We ran PBEsol on Gd_Y in trigonal Ce2YO3 in P-3m1 (1-in-4 replacement) (remark: doubtful) and found that its density of electronic states g(E) within roughly 0.4 eV on either side of the Fermi level is 1.292 states/eV per atom and its spin polarization near the Fermi level is -1.33 %.
When Pd_Ag in cubic LiAg2Ga in Fm-3m (1-in-16 replacement) is calculated with PBEsol, the density of electronic states g(E) within roughly 0.4 eV on either side of the Fermi level is 0.272 states/eV per atom.
When triclinic TaReSi4 in P-1 is calculated with PBEsol, the density of electronic states g(E) within roughly 0.4 eV on either side of the Fermi level is 0.217 states/eV per atom.
We ran PBEsol on a neutral Ba vacancy (site 1 of 2) in Ba3HfPb2O9 in P4/mmm (30-atom cell) and found that its density of electronic states g(E) within roughly 0.4 eV on either side of the Fermi level is 0.672 states/eV per atom.
We ran PBE+D3(BJ) on V_Se^{0} (next to 3 Ti) in trigonal TiSnSe4 in P-3m1 (calculated in a cell of 24 atoms) and found that its density of electronic states g(E) within roughly 0.4 eV on either side of the Fermi level is 0.390 states/eV per atom.
We ran WC on Si substituting for Al in Al in Fm-3m (1 in 27) and found that its density of electronic states g(E) within roughly 0.4 eV on either side of the Fermi level is 0.428 states/eV per atom.
We ran rev-vdW-DF2 on a neutral Mo vacancy (site 2 of 2) in Mo2Ta2S7Se in P3m1 (36-atom cell) and found that its density of electronic states g(E) within roughly 0.4 eV on either side of the Fermi level is 0.399 states/eV per atom.
When Nb_Zr (site 2 of 4) in orthorhombic Zr8C3N5 in Cmm2 (6.25% Nb-doped) is calculated with PBEsol, the density of electronic states g(E) within roughly 0.4 eV on either side of the Fermi level is 0.282 states/eV per atom.
We ran PBEsol on Sb substituting for Si in LaAu2Si2 in I4/mmm (under -1% of biaxial strain in the (001) plane, 1 in 10) and found that its density of electronic states g(E) within roughly 0.4 eV on either side of the Fermi level is 0.253 states/eV per atom.
We ran PBEsol on eta2-AlCu and found that its density of electronic states g(E) within roughly 0.4 eV on either side of the Fermi level is 0.195 states/eV per atom.
We ran PBEsol on cubic LuSc3S4 in Pm-3m and found that its density of electronic states g(E) within roughly 0.4 eV on either side of the Fermi level is 0.509 states/eV per atom.
When hexagonal Mn3Ge in P6_3/mmc is calculated with PBE, the density of electronic states g(E) within roughly 0.4 eV on either side of the Fermi level is 1.047 states/eV per atom, the spin polarization near the Fermi level is 23.22 % and the max. atomic spin moment ms is 1.613 μ_B. Measurements on it find an ordered moment of 2.2 μB (hexagonal, breathing kagome, for Mn, 10 K, polarized neutron diffraction).
We ran SCAN on fcc Ni and found that its density of electronic states g(E) within roughly 0.4 eV on either side of the Fermi level is 1.146 states/eV per atom, its spin polarization near the Fermi level is -73.31 % and its max. atomic spin moment ms is 0.722 μ_B. Experimentally, it has an ordered moment of 0.6 μB (for Ni, reduced to saturation at 0 K).
We ran optB88-vdW on hexagonal Ni2Al5 in P6_3/mmc and found that its density of electronic states g(E) within roughly 0.4 eV on either side of the Fermi level is 0.343 states/eV per atom.
We ran vdW-DF2 on BaCaNb2O6 in P4/mmm and found that its density of electronic states g(E) within roughly 0.4 eV on either side of the Fermi level is 0.252 states/eV per atom.
We ran optB88-vdW on a neutral Ta vacancy in TiTaNb2N4 in P3m1 (32-atom cell) and found that its density of electronic states g(E) within roughly 0.4 eV on either side of the Fermi level is 0.372 states/eV per atom.
When V_N^{0} in hexagonal MoN in P6_3/mmc (calculated in a cell of 32 atoms) is calculated with r2SCAN, the density of electronic states g(E) within roughly 0.4 eV on either side of the Fermi level is 0.400 states/eV per atom.
We ran PBE on Sn_In^{0} in cubic KInSn in F-43m (calculated in a cell of 24 atoms) and found that its density of electronic states g(E) within roughly 0.4 eV on either side of the Fermi level is 0.187 states/eV per atom.
We ran r²SCAN+SOC on Sn_Hf in rock-salt HfN (25% Sn-doped) (remark: doubtful) and found that its density of electronic states g(E) within roughly 0.4 eV on either side of the Fermi level is 0.335 states/eV per atom.
We ran PBEsol on Ni4AlAs3 in P-6m2 and found that its density of electronic states g(E) within roughly 0.4 eV on either side of the Fermi level is 0.525 states/eV per atom.
When monoclinic As4P in Cm is calculated with PBEsol+D3(BJ), the density of electronic states g(E) within roughly 0.4 eV on either side of the Fermi level is 0.147 states/eV per atom.
We ran PBEsol on Ga_Ir in CrB-type ThIr (1-in-12 replacement) (remark: doubtful: the average over energy may be far from the value at the Fermi level itself, and can even change the other way) and found that its density of electronic states g(E) within roughly 0.4 eV on either side of the Fermi level is 0.617 states/eV per atom.
We ran PBE on hexagonal HfZr5 in P6/mmm and found that its density of electronic states g(E) within roughly 0.4 eV on either side of the Fermi level is 0.948 states/eV per atom.
When rhombohedral VNbC2 in R-3m is calculated with PBE, the density of electronic states g(E) within roughly 0.4 eV on either side of the Fermi level is 0.466 states/eV per atom.